DFT results

We ran Vashishta (force field) on β-tridymite SiO2 (P6_3/mmc) (under +3.6% shear between [1-100] and [0001]) and found that its strain energy per atom is 1.420 meV atom⁻¹ and its shear component of the stress tensor is 0.735 GPa.
We ran PBEsol on Co7 Ge1 (Pmm2) and found that its formation energy per atom is -0.05 eV/atom.
When U2 Zr1 (P6/mmm) is calculated with r²SCAN, the atomic volume is 20.5 A^3/atom.
When Cr2TiTaN4 (Cm) is calculated with PBEsol, the electronic density of states near the Fermi level (within about 0.4 eV) is 0.408 states/eV per atom.
We ran MACE-MPA-0 (machine-learned potential) on As2 La2 Mn1 S2 Zn1 (P-4m2) and found that its atomic volume is 22.9 A^3/atom.
When CrCu3 (Pmmn) (+1% biaxial strain in the (001) plane) is calculated with PBEsol, the distance from Cu to its farthest first-shell neighbor is 2.667 Å and the (001) out-of-plane strain is -0.898 %.
When Pb2 S1 Te1 (P-1) is calculated with HSE06, the calculated energy gap is 1.05 eV.
We ran mTASK on NiTiO3 (R32) (R32 order with 75% unlike pairs) and found that its magnetic moment is 0.40 μB/atom. Measurements on NiTiO3 (R-3) find a saturation moment per atom of 0.446 μB (in a saturating field, 1.5 K, pulsed-field magnetisation).
We ran SCAN on In1 P3 Ti4 (P6_3/mmc) and found that its calculated energy gap is 0.00 eV.
We ran HSE06+D3 on C5H6N2O4 (P-1) (under biaxial strain of +1% in the (010) plane) and found that its calculated smallest direct gap is 5.001 eV.
We ran LDA on Au4Zn4Ge (I4/mmm) (on the lattice of Au4Ag4Ge) and found that its calculated energy gap is 0.00 eV.
When Cu5 Mn1 Ni1 (Cm) is calculated with r²SCAN (remark: not the ground state), the electronic density of states near the Fermi level (within about 0.2 eV) is 0.455 states/eV per atom, the spin polarization around the Fermi energy is -30.13 % and the maximum site-projected spin moment is 3.900 Bohr magnetons.
When kesterite Cu2CdGeSe4 (I-4) is calculated with r²SCAN, the atomic volume is 23.2 A^3/atom.
We ran r²SCAN on CoSnBr6 (R-3) and found that its formation energy per atom is -0.76 eV/atom.
When Ga4 Pd3 Sr2 Zn1 (P-4m2) is calculated with r²SCAN, the electronic density of states near the Fermi level (within about 0.2 eV) is 0.493 states/eV per atom, the G_VRH is 20.65 GPa, the Hill-averaged Young's modulus is 57.06 GPa, the elastic constant C11 is 120.2 GPa, the elastic constant C12 is 43.25 GPa and the elastic constant C13 is 74.51 GPa.
We ran PBEsol on Pd2 Si2 Ti1 Zr1 (I-4) and found that its formation energy per atom is -0.29 eV/atom.